Computed values

Formula; Space group; System; Theory; Result; experiment
Cu₂Sb; P4/nmm, No. 129; -; r²SCAN+D4; atomic volume 15.9 Å^3/atom; volume 16.28 Å³/atom (diffraction)
LuOF; F4̄3m, No. 216; -; HSE06 hybrid DFT; net magnetization 0.00 μB per atom; -
Sc₃BeC; Pm3̄m, No. 221; -; r2SCAN meta-GGA; net magnetization 0.18 μB per atom; -
CdSO₄; Cmcm, No. 63; -; HSE06 hybrid DFT; atomic volume 13.4 Å^3/atom; CdSO4 (Pmn21): volume 12.12 Å³/atom (diffraction)
Na₆Ge₂O₇; C2, No. 5; element: Na; r2SCAN meta-GGA; "binding energy of the most easily removed Na atom 3.78 eV; deintercalation potential of the least strongly bound Na atom 3.78 V; decrease in cell volume on removing the least strongly bound Na atom -4.6 Å3; change in net cell magnetisation due to a single neutral Na vacancy 1 μ_B"; -
Mn4FeCoAl2; P-4m2; -; r²SCAN+rVV10; "ρ 6.35 g/cm³; cohesive energy of the solid 4.15 eV per atom; DOS(EF) 0.455 per eV per atom"; -
LiNbN₂; Pnma, No. 62; -; HSE06 hybrid DFT; theoretical bandgap 1.89 eV; -
KOsO₂F₂; P4/mbm, No. 127; -; a test of r²SCAN+rVV10's magnetic order (no splitting calculated); mean AM spin splitting at the HSE06 level 0.000 eV; -
ordered PdI₁.₅Cl₀.₅; Pc, No. 7; -; rev-vdW-DF2; ρ 5.90 g/cm³; -
Li₂BeCl₄; P4̄2m, No. 111; -; r²SCANh; formation energy -1.89 eV per atom; Li2BeCl4 (phase not stated): formation enthalpy -1320 kJ/mol (298 K)
BaZnSi; P4/nmm, No. 129; -; r2SCAN meta-GGA; theoretical bandgap 0.00 eV; -
ZrCoGeO; P4/nmm, No. 129; -; r2SCAN meta-GGA; theoretical bandgap 0.00 eV; -
BaNi₂TeO₈; C2/m, No. 12; NM calculation; r²SCAN+U; atomic volume 14.0 Å^3/atom; -
NaSbF6; R-3; -; DFT (PBE); "shear modulus of elasticity 6.3 GPa; tensile modulus 14 GPa"; -
NpOF₂; P6₃mc, No. 186; -; r²SCAN+rVV10; net magnetization 0.75 μB per atom; -
Sc3NbFe2Si4; Cm; -; r2SCAN meta-GGA; formation energy -0.66 eV per atom; -